With DFT-r2SCAN, we obtain for RhCu2Al3 [Fmm2] (at 10 gigapascals) an average volume per atom of 12.9 A^3/atom.

With MACE-MPA-0 (machine-learned potential), we obtain for PbTi2SnO6 [Fm-3m] an average volume per atom of 12.4 A^3/atom.

With DFT-r2SCAN, we obtain for PtAgCuAl [Pmmm] an average volume per atom of 14.4 A^3/atom.

Calculations on GaAl2P3 [P3m1] with PET-OMat-S+D3(BJ) (machine-learned potential) yield an average volume per atom of 20.2 A^3/atom.

Calculations on WMo [Ama2] (-1.2% uniaxial strain along [010]) with PET-OMat-S (machine-learned potential) yield an average volume per atom of 16.2 A^3/atom.

Calculations on Ga4TeSe2S [P3m1] with PBE+D3(BJ) yield an average volume per atom of 25.1 A^3/atom.

With MACE-MPA-0 (machine-learned potential), we obtain for AgFeF4 [Cmmm] (ε_[100] = -1%, uniaxial) an average volume per atom of 15.3 A^3/atom.

Calculations on Sn3Si2C3 [Pm] with PET-MAD-S 1.6 (machine-learned potential) yield an average volume per atom of 16.8 A^3/atom.

Calculations on Ag5AuIn2 [C222] with DFT (LDA) yield an average volume per atom of 17.2 A^3/atom.

Calculations on calcite-type aluminum orthoborate [R-3c] with PET-MAD-S 1.6 (machine-learned potential) yield an average volume per atom of 7.9 A^3/atom. In experiments on it, the volume is 7.91 Å³/atom (diffraction).

With rev-vdW-DF2, we obtain for Sn6S5Se [Amm2] ((001)-plane biaxial strain: -3%) an average volume per atom of 23.6 A^3/atom.

Calculations on Zn4SSe2Te [Ama2] with PET-OMat-S (machine-learned potential) yield an average volume per atom of 24.1 A^3/atom.

With DFT-PBEsol, we obtain for Ba2LaTaO6 [R-3] an average volume per atom of 16.0 A^3/atom.

With DFT-PBE, we obtain for WTiO4 [I-4m2] ((001)-plane biaxial strain: -1.5%) an average volume per atom of 10.9 A^3/atom.

With DFT-PBEsol, we obtain for α-cristobalite SiO2 [P41212] an average volume per atom of 14.9 A^3/atom. Experimentally, SiO2 (P41212) has a volume of 14.11 Å³/atom (10 K, diffraction).

With DFT-PBE, we obtain for vacancy-ordered double perovskite cesium tellurium iodide an average volume per atom of 49.0 A^3/atom.

Calculations on ordered CdSe0.25Te0.75 [P3m1] ((0001)-plane biaxial strain: +1%) with DFT-r2SCAN yield an average volume per atom of 34.0 A^3/atom.

With MACE-MPA-0 (machine-learned potential), we obtain for ordered AgGaSe0.5S1.5 [P1] (P1 ordering, 58% unlike pairs) an average volume per atom of 23.3 A^3/atom.

With DFT-PBEsol, we obtain for ordered Mg0.5Zn0.5Sc2O4 [F-43m] (ε_[001] = +2.4%, uniaxial) an average volume per atom of 11.9 A^3/atom.

With DFT-PBE, we obtain for ZnLa2P2Te [P-6m2] an average volume per atom of 33.6 A^3/atom.

With PET-OMAD-S+D3(BJ) (machine-learned potential), we obtain for α-AlF3 [R-3c] (at 2 GPa) an average volume per atom of 10.2 A^3/atom. Measurements on AlF3 (R-3c) at ambient pressure find a volume of 10.90 Å³/atom (diffraction).

With PET-MAD-S 1.6 (machine-learned potential), we obtain for ordered ZnS0.5Se0.5 [Ima2] an average volume per atom of 21.1 A^3/atom.

With PW91, we obtain for Al3P2As [P3m1] an average volume per atom of 21.7 A^3/atom.

With DFT-r2SCAN, we obtain for MgSc2GeO6 [P21/c] (at 5 GPa) an average volume per atom of 9.7 A^3/atom.

With DFT-r2SCAN, we obtain for MgSiO3 [R3c] an average volume per atom of 8.4 A^3/atom. In the lab, MgSiO3 (Pbca) shows a volume of 10.43 Å³/atom (diffraction).

Calculations on WC-type tantalum carbide [P-6m2] with DFT-PBE yield an average volume per atom of 11.7 A^3/atom. In experiments on TaC (Fm-3m), the volume is 11.04 Å³/atom (diffraction).

With PBE+U, we obtain for ordered Cs0.5Na3.5NiO3 [C2/m] an average volume per atom of 16.4 A^3/atom.

With MACE-MPA-0+D3(BJ) (machine-learned potential), we obtain for ordered Zr0.5Ti0.5O2 [I4_1/amd] ((100)-plane biaxial strain: +0.5%) an average volume per atom of 12.6 A^3/atom.

With MACE-MPA-0 (machine-learned potential), we obtain for SrGeCO [P3m1] an average volume per atom of 19.4 A^3/atom.

With DFT-PBE, we obtain for Hf2NbTiO8 [P-42m] (ε_[001] = -1.6%, uniaxial) an average volume per atom of 10.7 A^3/atom.

Calculations on fluorite-type cobalt disilicide [Fm-3m] (ε_[111] = +2.4%, uniaxial) with DFT (LDA) yield an average volume per atom of 12.3 A^3/atom. When unstrained CoSi2 (Fm-3m) is measured, the volume is 12.87 Å³/atom (diffraction).

Calculations on HfTi3CN [Amm2] (ε_[100] = -1%, uniaxial) with PET-OMAD-S (machine-learned potential) yield an average volume per atom of 13.1 A^3/atom.